TaOS (space group Pmn21), at 3 GPa; GGA-PBEsol; atomic volume 15 Å3/atom
Sn3CGe2 (space group No. 119); GGA-PBE; atomic volume 25 Å3/atom
lead(II) selenide (PbSe), freestanding sheet; MACE-MPA-0 (machine-learned potential) (remark: without LO-TO splitting); ω_max(Γ) 158 cm^-1
ordered In0.25Ga0.75Se (space group No. 156); PET-OMat-S+D3(BJ) (machine-learned potential); B_0 30 GPa
NbCrS4 (space group No. 187), +1.2% isotropic strain within the (0001) plane; GGA-PBE (remark: doubtful); N(E) within ~0.2 eV of E_F 0.541 states/eV per atom
Mg2CsRbF6 (space group No. 123); DFT-LDA (remark: doubtful: it includes the strain energy of another functional's geometry); formation energy -3.5 eV atom⁻¹
gray antimony (Sb), +1.2% isotropic strain within the (0001) plane; PET-OMat-S (machine-learned potential); ΔE vs. the undeformed cell 2.453 meV atom⁻¹; mean in-plane stress σ_∥ (positive = tensile) 1.018 GPa
rock salt lead(II) telluride, +0.8% isotropic strain within the (111) plane; DFT-LDA; length of lattice vector a 6.405 Å; ρ 8.464 g/cm³; ⟨d_NN⟩ 3.203 Å; shortest bond length from Te to its first coordination sphere 3.203 Å; longest Te–X distance (X = first-shell neighbor) 3.203 Å; (111) out-of-plane strain -0.874 % [experimental value: unstrained PbTe (cubic, Fm-3m): density 8.164 g/cm³ (298 K); unstrained PbTe (Fm-3m): a = 6.473 Å (diffraction)]
ordered In0.5Ga0.5S (space group No. 160), +2% isotropic strain within the (0001) plane; GW (G0W0@PBE); calculated direct gap E_g,dir 1.385 eV
germanium oxide (GeO2) (space group No. 136), lattice parameters set to TiO2 values; GGA-PBEsol (remark: without LO-TO splitting); ω_max(Γ) 713 cm^-1 [experimental value: unstrained GeO2 (rutile, P42/mnm): highest zone-centre phonon 870 cm⁻¹ (B2g Raman)]
Ga3AlSb2As2 (space group P-4m2); PBEsol0; calculated band-gap energy 1.6 eV
ordered Mg0.5Zn0.5O (space group No. 166), +1% isotropic strain within the (0001) plane; GGA-PBE; length of lattice vector a 3.072 Å; c lattice constant 14.73 Å; ρ 5.036 g/cm³; ⟨d_NN⟩ 2.146 Å; shortest bond length from Mg to its first coordination sphere 2.134 Å; longest Mg–X distance (X = first-shell neighbor) 2.134 Å